## Ba₂RuInO₆ (Fm3̄m), +1.5% isotropic strain within the (111) plane
B1WC results
remark: not the ground state
net magnetization: 0.30 μ_B/atom

## MgMn₃SeTe₃ (C2)
optPBE-vdW results
net magnetization: 0.00 μ_B/atom

## HfCo₂Au (P4/mmm)
DFT-PBEsol results
net magnetization: 0.22 μ_B/atom

## Ni₂SiO₄ (Fd3̄m), -0.8% isotropic strain within the (110) plane
DFT-PBEsol results
net magnetization: 0.57 μ_B/atom

## Sr₂K₂NiO₂Se₂ (I4/mmm)
HISS results
net magnetization: 0.22 μ_B/atom

## L21 MnFe₂Ga (Fm3̄m)
rSCAN results
remark: not the ground state
net magnetization: 1.94 μ_B/atom

## FeB (Cmcm), +1.2% isotropic strain within the (001) plane
DFT-r2SCAN results
net magnetization: 0.98 μ_B/atom
experiment: unstrained FeB (beta-FeB type, Pnma): saturation moment per atom = 0.55 μB (4 K, magnetometry)

## VPt5 (Cmmm), on the lattice of TiPt5
DFT-PBEsol results
net magnetization: 0.10 μ_B/atom

## SrLaFe₂O₆ (Fm3̄m)
r2SCAN+SOC results
net magnetization: 0.82 μ_B/atom

## Ti3Ta2NbFe3Ru3 (Cmm2)
r2SCAN+rVV10 results
net magnetization: 0.22 μ_B/atom

## Co5PtNi2 (I4/mmm)
DFT-r2SCAN results
net magnetization: 1.41 μ_B/atom

## D022 VPt₃, +1.5% [110] uniaxial strain
DFT-HSE06 results
net magnetization: 0.30 μ_B/atom
experiment: unstrained VPt3 (I4/mmm): saturation moment per atom = 0.025 μB (4.2 K, high-field magnetization to 150 kOe)